Computed values

InBP2 (space group #164) by r²SCAN → calculated VBM–CBM gap 0.00 eV
aluminum tantalate (AlTaO4) (space group #15), under biaxial strain of +1.5% in the (001) plane by GGA-PBEsol → cell length a 6.424 Å, b 10.16 Å, lattice constant c 4.717 Å, ρ 7.869 g/cc, average nearest-neighbor distance 1.845 Å, distance from aluminum to the closest atom in its first coordination shell 1.813 Å; vs lab value: unstrained AlTaO4 (alumotantite, Pbcn): density 7.47 g/cm³
Ta2WCN2 (space group Pm), +1.2% uniaxial strain along [001] by r²SCAN → cell length a 5.170 Å, b 2.886 Å, lattice constant c 5.299 Å, ρ 14.19 g/cc, average nearest-neighbor distance 2.083 Å, distance from tungsten to the closest atom in its first coordination shell 2.135 Å
W3VSe6Te2 (space group #6) by PBE+D3(BJ) → formation energy per atom -0.45 eV atom⁻¹
orthorhombic zinc germanium nitride, under biaxial strain of +4.5% in the (001) plane by GGA-PBEsol → electron effective mass 0.15 mₑ
manganese nickel nitride (Mn3NiN) (space group #221) by r²SCAN → density of electronic states g(E) within roughly 0.2 eV on either side of the Fermi level 0.607 states/eV per atom, spin polarization P close to the Fermi level 22.87 %, largest on-site spin moment 3.112 μ_B
Ga2YLaO6 (space group #123) by revPBE → electron effective mass 0.55 mₑ
CoFe (space group Pm-3m) by r²SCAN → density of electronic states g(E) within roughly 0.2 eV on either side of the Fermi level 0.339 states/eV per atom, avg. Fermi velocity v_F 6.090 10⁵ m/s, spin polarization P close to the Fermi level -17.14 %, VRH shear modulus G 116.7 GPa, aggregate Young's modulus Y (VRH) 292.3 GPa, C11 306.8 GPa
ZrSi2O6 (space group #21), under an applied pressure of 2 GPa by rigid-ion Morse (force field) → cell volume per atom 17.4 Å^3/atom
TiSiGe (space group #12), under biaxial strain of +1.2% in the (001) plane by LDA → cell volume per atom 14.7 Å^3/atom
WVSe4 (space group #65) by GGA-PBE → net spin moment 0.07 μB/atom
wurtzite indium arsenide (space group #186) by GGA-PBE (remark: without LO-TO splitting) → highest phonon wavenumber at q = 0 (without LO–TO splitting) 200 cm-1; vs lab value: InAs (P63mc): highest zone-centre phonon 217.2 cm⁻¹ (nanostructure, 78 K, Raman scattering)
PtCu3Al8 (space group C222), +0.75% biaxial strain in the (001) plane by GGA-PBEsol → cell length a 4.944 Å, b 8.546 Å, lattice constant c 8.529 Å, ρ 5.543 g/cc, average nearest-neighbor distance 2.541 Å, distance from platinum to the closest atom in its first coordination shell 2.472 Å
SnHf3Se2S6, two-dimensional crystal by GGA-PBEsol → cell length a 7.329 Å, b 12.66 Å, average nearest-neighbor distance 2.564 Å, thickness between the outermost atoms 3.285 Å, distance from hafnium to the closest atom in its first coordination shell 2.533 Å, distance from hafnium to the furthest atom in its first coordination sphere 2.674 Å
bismuth tellurochloride (BiTeCl) (space group #186) by r2SCAN+D3(BJ) → formation energy per atom -0.71 eV atom⁻¹; vs lab value: formation enthalpy -0.571 eV per atom (give or take 0.023, at 298 K, from vapour pressures)
HfZr2O6 (space group C2) by GGA-PBEsol (remark: doubtful) → harmonic average of the effective mass of holes over crystal directions 2.127 mₑ
CdZn3Se3Te (space group Cm) by GGA-PBEsol → cell volume per atom 25.1 Å^3/atom
Zn3S2Te (space group P3m1), +2% biaxial strain in the (0001) plane, other dimensions held by Stillinger-Weber (force field) → total energy per atom referenced to zero strain 14.90 meV per atom, mean in-plane stress σ_∥ (positive = tensile) 4.885 GPa
TlCsBr3 (space group #221), -1.5% uniaxial strain parallel to [110] by GGA-PBE → density of electronic states g(E) within roughly 0.2 eV on either side of the Fermi level 0.242 states/eV per atom, total energy per atom referenced to zero strain 0.475 meV per atom, σ (uniaxial, tension positive) -0.246 GPa
Zn3MgO4 (space group #121), (100) in-plane biaxial strain of +3%, no out-of-plane cell relaxation by rigid-ion Morse (force field) → lowest zone-centre optic mode frequency (negative when imaginary) 167.7 cm-1
cesium iodide (CsI) (space group #225) by MACE-MPA-0 (machine-learned potential) → cell volume per atom 58.1 Å^3/atom; vs lab value: CsI (Pm-3m): volume 47.62 Å³/atom (diffraction)
TiSnSSe3, sheet, +1% uniaxial strain along a shortest lattice vector by GGA-PBE → cell length a 3.677 Å, b 6.573 Å, average nearest-neighbor distance 2.545 Å, thickness between the outermost atoms 3.113 Å, distance from tin to the closest atom in its first coordination shell 2.650 Å, distance from tin to the furthest atom in its first coordination sphere 2.853 Å
Cu4In7Sn (space group P-43m) by LDA (remark: without LO-TO splitting) → highest phonon wavenumber at q = 0 (without LO–TO splitting) 194 cm-1
Cu2Mg5O7 (space group #12) by GGA-PBEsol → net spin moment 0.09 μB/atom
GaAl3N4 (space group #221), under an applied pressure of 12 GPa by GGA-PBEsol → cell length a 4.037 Å, ρ 5.217 g/cc, average nearest-neighbor distance 2.018 Å, distance from nitrogen to the closest atom in its first coordination shell 2.018 Å, distance from nitrogen to the furthest atom in its first coordination sphere 2.018 Å, volume change -4.191 %
In2Sc2SeS3Te2, two-dimensional crystal by GGA-PBEsol (remark: doubtful: the result may have an error that comes from the set-up or the analysis) → mean distance between the In site and its first-shell neighbors 2.786 Å
lithium hydroxide (LiOH) (space group #129), +0.75% uniaxial strain parallel to [100] by PBE+D3(BJ) → cell volume per atom 8.4 Å^3/atom; vs lab value: unstrained LiOH (P4/nmm): volume 9.08 Å³/atom (diffraction)
In2BSb3 (space group Imm2) by GGA-PBE → density of electronic states g(E) within roughly 0.2 eV on either side of the Fermi level 0.068 states/eV per atom
Hf4CN3 (space group #65), -3% uniaxial strain parallel to [100] by PET-MAD-S 1.6 (machine-learned potential) → total energy per atom referenced to zero strain 11.66 meV per atom, σ (uniaxial, tension positive) -10.42 GPa
Ga2NCl (space group #31) by rev-vdW-DF2 → cell volume per atom 17.8 Å^3/atom
ZnMgSi (space group #187) by GGA-PBE → ρ 3.656 g/cc, average nearest-neighbor distance 2.577 Å, cell length a 4.160 Å, lattice constant c 10.71 Å, average distance from the Mg site to its 12 nearest neighbors 2.994 Å
Re7Mo3 (space group #156), under an applied pressure of 2.5 GPa by GGA-PBEsol → cell volume per atom 14.8 Å^3/atom